Simulation summary

[mBJ] Ca3NiMnO6 [R-3c] (remark: not the ground state): largest single-site spin moment (m_max) = 2.543 μ_B; vs experimental value: ordered moment = 2.2 μB (for Mn, neutron powder diffraction)
[r2SCAN+SOC] YIr4Ga6 [I-42m]: density of states N(E) averaged over approximately EF ± 0.4 eV = 0.510 states/eV per atom
[DFT-PBEsol] (110) Ti3Ru2Pt surface [P4/mmm], film 6.6 angstroms in thickness: computed Eg = 0.0 eV
[DFT-r2SCAN] (10-11) VNi6Ge6 surface [P6/mmm], film 11.3 angstroms in thickness: net magnetic moment μ = 0.3 μ_B/atom
[DFT-r2SCAN] MgTi2Sn [P4/mmm]: density of states N(E) averaged over approximately EF ± 0.4 eV = 0.920 states/eV per atom
[DFT-HSE06] ReFeP, (010)-oriented film, thickness ≈ 8 Å, Cr substituted for the outermost Fe: computed Eg = 0.0 eV
[HSE12] Zr2PtPdAl2 [P-6m2]: density of states N(E) averaged over approximately EF ± 0.4 eV = 0.468 states/eV per atom
[DFT-r2SCAN] (010) ScCoP surface [Pnma], film 5.6 angstroms in thickness: specific surface energy = 2.1 J/m2